bcc Nb, 2 GPa; EAM (force field); volume: 17.9 A^3/atom [experiment: Nb (Im-3m) at ambient pressure: volume = 17.98 Å³/atom (diffraction)]
AgCd [#221], 6 GPa; PET-OMAD-S (machine-learned potential); volume: 17.1 A^3/atom [experiment: AgCd (Pm-3m) at ambient pressure: volume = 18.46 Å³/atom (diffraction)]
cubic BP, -1.2% (001) biaxial strain; PET-OMat-S (machine-learned potential); volume: 11.5 A^3/atom [experiment: unstrained BP (F-43m): volume = 11.77 Å³/atom (diffraction)]
HfTi3H8 [I4/mmm]; PET-OMAD-S (machine-learned potential) (remark: doubtful: it relaxed to a cell whose proportions differ from the given one's by over 8%); volume: 7.4 A^3/atom
ScInAlN3 [#156]; GGA-PBEsol; volume: 10.7 A^3/atom
CsCl-type ScAg, 7.5 GPa; revPBE; volume: 19.1 A^3/atom [experiment: ScAg (Pm-3m) at ambient pressure: volume = 19.86 Å³/atom (diffraction)]
gray tin (Sn); SevenNet-l3i5 (machine-learned potential); volume: 36.8 A^3/atom [experiment: volume = 34.19 Å³/atom (diffraction)]
AuCd [#194]; r²SCAN; volume: 22.2 A^3/atom [experiment: AuCd (Pm-3m): volume = 18.30 Å³/atom (diffraction)]
W [Im-3m], +1% biaxial strain in the (111) plane; DFT-LDA; volume: 15.7 A^3/atom [experiment: unstrained W (Im-3m): volume = 15.85 Å³/atom (298 K, diffraction)]
PbS [P63/mmc]; GGA-PBEsol; volume: 31.3 A^3/atom [experiment: PbS (Fm-3m): volume = 26.06 Å³/atom (250 K, diffraction)]
B3 BeS; GGA-PBE; volume: 14.6 A^3/atom
hexagonal close-packed Re, 6 GPa; LAK; volume: 14.8 A^3/atom [experiment: Re (P63/mmc) at ambient pressure: volume = 14.71 Å³/atom (diffraction)]